Calculated properties

## K2Li2STe (space group P4mm)
hybrid DFT (HSE06) results
lattice parameter a: 4.562 angstrom
cell length c: 7.409 angstrom
D_calc: 2.711 g cm⁻³
mean nearest-neighbour (NN) spacing: 2.865 angstrom
average distance from S to its 4 nearest neighbors: 2.609 angstrom

## L12 ZrPt3 (space group Pm-3m)
DFT (r2SCAN) results
lattice parameter a: 4.022 angstrom
D_calc: 17.27 g cm⁻³
mean nearest-neighbour (NN) spacing: 2.844 angstrom
shortest center-to-vertex distance in the Pt coordination polyhedron: 2.844 angstrom
maximum distance from Pt to its first-shell neighbors: 2.844 angstrom
experimental value: a = 3.99 Å (diffraction)

## Na2Mg2PAs (space group P4mm)
DFT (r2SCAN) results
lattice parameter a: 4.339 angstrom
cell length c: 6.994 angstrom
D_calc: 2.529 g cm⁻³
mean nearest-neighbour (NN) spacing: 2.720 angstrom

## In3S2 (space group C2/m)
DFT (r2SCAN) results
lattice parameter a: 6.760 angstrom
unit-cell edge length b: 3.908 angstrom
cell length c: 9.665 angstrom
D_calc: 5.466 g cm⁻³
mean nearest-neighbour (NN) spacing: 2.760 angstrom
average distance from S to its 6 nearest neighbors: 2.897 angstrom

## Rb2KAu3Bi2 (space group R-3m), at 3 GPa
DFT (PBEsol) results
lattice parameter a: 6.073 angstrom
cell length c: 21.60 angstrom
D_calc: 8.802 g cm⁻³
mean nearest-neighbour (NN) spacing: 3.039 angstrom
shortest center-to-vertex distance in the K coordination polyhedron: 3.803 angstrom
maximum distance from K to its first-shell neighbors: 4.004 angstrom

## ZrMnCoSi (space group F-43m)
DFT (r2SCAN) results
lattice parameter a: 5.923 angstrom
D_calc: 7.456 g cm⁻³
mean nearest-neighbour (NN) spacing: 2.564 angstrom
average distance from Si to its 8 nearest neighbors: 2.565 angstrom

## In2Ga2AsSb3 (space group Cm), at 3 GPa
DFT (r2SCAN) results
lattice parameter a: 14.38 angstrom
unit-cell edge length b: 4.330 angstrom
cell length c: 7.501 angstrom
D_calc: 5.842 g cm⁻³
mean nearest-neighbour (NN) spacing: 2.566 angstrom
average nearest-neighbor distance at the 4-coordinate As site: 2.560 angstrom

## Mo2IrRh (space group P4/mmm), +2.4% biaxial strain in the (001) plane
DFT (r2SCAN) results
lattice parameter a: 3.970 angstrom
cell length c: 3.821 angstrom
D_calc: 13.43 g cm⁻³
mean nearest-neighbour (NN) spacing: 2.755 angstrom
shortest center-to-vertex distance in the Mo coordination polyhedron: 2.755 angstrom
maximum distance from Mo to its first-shell neighbors: 2.807 angstrom

## In2Ga2As3Sb (space group P3m1), +0.5% biaxial strain in the (0001) plane
DFT (r2SCAN) results
lattice parameter a: 4.250 angstrom
cell length c: 14.02 angstrom
D_calc: 5.420 g cm⁻³
mean nearest-neighbour (NN) spacing: 2.558 angstrom
shortest center-to-vertex distance in the As coordination polyhedron: 2.472 angstrom
maximum distance from As to its first-shell neighbors: 2.633 angstrom

## Co2HfSi2 (space group I4/mmm)
DFT (r2SCAN) results
lattice parameter a: 3.698 angstrom
cell length c: 9.554 angstrom
D_calc: 8.960 g cm⁻³
mean nearest-neighbour (NN) spacing: 2.347 angstrom
shortest center-to-vertex distance in the Hf coordination polyhedron: 2.862 angstrom
maximum distance from Hf to its first-shell neighbors: 3.021 angstrom

## ordered Sc0.75Al0.25N (space group C2/m), +1.5% biaxial strain in the (001) plane
DFT (r2SCAN) results
lattice parameter a: 10.47 angstrom
unit-cell edge length b: 3.160 angstrom
cell length c: 5.376 angstrom
D_calc: 4.136 g cm⁻³
mean nearest-neighbour (NN) spacing: 2.168 angstrom
shortest center-to-vertex distance in the N coordination polyhedron: 2.143 angstrom

## LaScNi2Sn2 (space group P-3m1)
DFT (r2SCAN) results
lattice parameter a: 4.444 angstrom
cell length c: 7.345 angstrom
D_calc: 7.119 g cm⁻³
mean nearest-neighbour (NN) spacing: 2.753 angstrom
shortest center-to-vertex distance in the La coordination polyhedron: 3.334 angstrom
maximum distance from La to its first-shell neighbors: 3.673 angstrom

## LiScPtSn (space group F-43m)
DFT (r2SCAN) results
lattice parameter a: 6.486 angstrom
D_calc: 8.901 g cm⁻³
mean nearest-neighbour (NN) spacing: 2.809 angstrom
shortest center-to-vertex distance in the Sc coordination polyhedron: 2.809 angstrom
maximum distance from Sc to its first-shell neighbors: 2.809 angstrom

## Hf2Pt2Se7Te (space group P3m1), at 2 GPa
r2SCAN+rVV10 results
lattice parameter a: 3.756 angstrom
cell length c: 22.36 angstrom
D_calc: 8.675 g cm⁻³
mean nearest-neighbour (NN) spacing: 2.602 angstrom
shortest center-to-vertex distance in the Se coordination polyhedron: 2.510 angstrom
maximum distance from Se to its first-shell neighbors: 2.669 angstrom

## ScInAl2N4 (space group P2/m), +1% biaxial strain in the (001) plane
DFT (r2SCAN) results
lattice parameter a: 5.311 angstrom
unit-cell edge length b: 3.092 angstrom
cell length c: 5.322 angstrom
D_calc: 5.434 g cm⁻³
mean nearest-neighbour (NN) spacing: 2.124 angstrom
shortest center-to-vertex distance in the In coordination polyhedron: 2.261 angstrom

## B1 AgCl
DFT (r2SCAN) results
lattice parameter a: 5.545 angstrom
D_calc: 5.583 g cm⁻³
mean nearest-neighbour (NN) spacing: 2.773 angstrom
shortest center-to-vertex distance in the Cl coordination polyhedron: 2.773 angstrom
maximum distance from Cl to its first-shell neighbors: 2.773 angstrom
experimental value: a = 5.556 Å (rock salt), density 5.5 g/cm³ (cerargyrite, NaCl type)

## Mo3SnS7Te (space group P3m1), -0.5% uniaxial strain along [1-100]
r2SCAN+D3(BJ) results
lattice parameter a: 3.306 angstrom
cell length c: 24.98 angstrom
D_calc: 5.310 g cm⁻³
mean nearest-neighbour (NN) spacing: 2.472 angstrom
shortest center-to-vertex distance in the Te coordination polyhedron: 2.700 angstrom
maximum distance from Te to its first-shell neighbors: 2.704 angstrom

## Mg3Zn3S2Se4 (space group Cm), +2% uniaxial strain along [010]
hybrid DFT (HSE06) results
lattice parameter a: 14.89 angstrom
unit-cell edge length b: 4.141 angstrom
cell length c: 9.569 angstrom
D_calc: 3.786 g cm⁻³
mean nearest-neighbour (NN) spacing: 2.435 angstrom
shortest center-to-vertex distance in the Se coordination polyhedron: 2.454 angstrom

## Ti3Cu2Al (space group P4/mmm)
DFT (r2SCAN) results
lattice parameter a: 2.816 angstrom
cell length c: 11.14 angstrom
D_calc: 5.598 g cm⁻³
mean nearest-neighbour (NN) spacing: 2.699 angstrom

## TaP (space group I41md), -0.8% biaxial strain in the (001) plane
DFT (r2SCAN) results
lattice parameter a: 3.295 angstrom
cell length c: 11.50 angstrom
D_calc: 11.27 g cm⁻³
mean nearest-neighbour (NN) spacing: 2.522 angstrom
shortest center-to-vertex distance in the P coordination polyhedron: 2.522 angstrom
maximum distance from P to its first-shell neighbors: 2.522 angstrom
experimental value: unstrained TaP (NbAs type, I41md): density 10.9 g/cm³; unstrained TaP (body-centred tetragonal, non-centrosymmetric, I41md): a = 3.32, c = 11.34 Å (single crystal, 300 K, x-ray diffraction)

## CrMn2Ni (space group P4/mmm)
DFT (r2SCAN) results
remark: doubtful
lattice parameter a: 3.000 angstrom
cell length c: 5.815 angstrom
D_calc: 7.000 g cm⁻³
mean nearest-neighbour (NN) spacing: 2.557 angstrom
shortest center-to-vertex distance in the Ni coordination polyhedron: 2.542 angstrom
maximum distance from Ni to its first-shell neighbors: 3.000 angstrom

## BaCa2Br6 (space group P-31m), +1.2% uniaxial strain along [0001]
hybrid DFT (HSE06) results
lattice parameter a: 7.444 angstrom
cell length c: 7.054 angstrom
D_calc: 3.418 g cm⁻³
mean nearest-neighbour (NN) spacing: 2.944 angstrom
shortest center-to-vertex distance in the Br coordination polyhedron: 2.905 angstrom
maximum distance from Br to its first-shell neighbors: 3.258 angstrom

## Mg4IrPdGe2 (space group P-6m2)
DFT (r2SCAN) results
lattice parameter a: 4.325 angstrom
cell length c: 8.640 angstrom
D_calc: 6.419 g cm⁻³
mean nearest-neighbour (NN) spacing: 2.657 angstrom

## Pb2SnSe2Te (space group Immm)
DFT (r2SCAN) results
lattice parameter a: 4.411 angstrom
unit-cell edge length b: 6.249 angstrom
cell length c: 13.24 angstrom
D_calc: 7.449 g cm⁻³
mean nearest-neighbour (NN) spacing: 3.074 angstrom
average distance from Pb to its 6 nearest neighbors: 3.150 angstrom

## AuRhS2 (space group R-3m)
hybrid DFT (HSE06) results
lattice parameter a: 3.552 angstrom
cell length c: 20.79 angstrom
D_calc: 7.981 g cm⁻³
mean nearest-neighbour (NN) spacing: 2.315 angstrom

## Ga7As4Sb3 (space group R3m)
DFT (r2SCAN) results
lattice parameter a: 4.155 angstrom
cell length c: 71.24 angstrom
D_calc: 5.394 g cm⁻³
mean nearest-neighbour (NN) spacing: 2.497 angstrom
shortest center-to-vertex distance in the As coordination polyhedron: 2.451 angstrom
maximum distance from As to its first-shell neighbors: 2.519 angstrom

## Bi2Si2O7 (space group C2/m), at 3 GPa
DFT (r2SCAN) results
lattice parameter a: 7.076 angstrom
unit-cell edge length b: 9.000 angstrom
cell length c: 4.700 angstrom
D_calc: 6.590 g cm⁻³
mean nearest-neighbour (NN) spacing: 1.744 angstrom
shortest center-to-vertex distance in the O coordination polyhedron: 1.618 angstrom

## TiPd7 (space group Fm-3m)
DFT (r2SCAN) results
lattice parameter a: 7.806 angstrom
D_calc: 11.07 g cm⁻³
mean nearest-neighbour (NN) spacing: 2.760 angstrom
shortest center-to-vertex distance in the Ti coordination polyhedron: 2.760 angstrom
maximum distance from Ti to its first-shell neighbors: 2.760 angstrom

## alpha′-Ag3In, -1% uniaxial strain along [111]
DFT (r2SCAN) results
remark: doubtful: the k-mesh, or the interpolation on it, may be too coarse
lattice parameter a: 4.187 angstrom
D_calc: 9.919 g cm⁻³
mean nearest-neighbour (NN) spacing: 2.946 angstrom
shortest center-to-vertex distance in the Ag coordination polyhedron: 2.946 angstrom
maximum distance from Ag to its first-shell neighbors: 2.975 angstrom
strain averaged over the two transverse directions: 0.448 %
experimental value: unstrained Ag3In (Pm-3m): a = 4.144 Å (diffraction)

## Cs4Sn3PbSb4 (space group P3m1)
hybrid DFT (HSE06) results
lattice parameter a: 9.079 angstrom
cell length c: 7.064 angstrom
D_calc: 5.210 g cm⁻³
mean nearest-neighbour (NN) spacing: 3.224 angstrom
shortest center-to-vertex distance in the Pb coordination polyhedron: 3.008 angstrom
maximum distance from Pb to its first-shell neighbors: 3.008 angstrom

## β-WO3 (space group Pbcn), +1% uniaxial strain along [100]
hybrid DFT (HSE06) results
lattice parameter a: 7.644 angstrom
unit-cell edge length b: 7.690 angstrom
cell length c: 7.477 angstrom
D_calc: 7.006 g cm⁻³
mean nearest-neighbour (NN) spacing: 1.778 angstrom
shortest center-to-vertex distance in the W coordination polyhedron: 1.763 angstrom
experimental value: unstrained WO3 (rhombic, Pbcn): density 7.16 g/cm³

## CoPt2Al4 (space group R-3m), -1.2% biaxial strain in the (0001) plane
DFT (r2SCAN) results
lattice parameter a: 4.119 angstrom
cell length c: 20.50 angstrom
D_calc: 9.209 g cm⁻³
mean nearest-neighbour (NN) spacing: 2.520 angstrom
shortest center-to-vertex distance in the Co coordination polyhedron: 2.539 angstrom
maximum distance from Co to its first-shell neighbors: 2.906 angstrom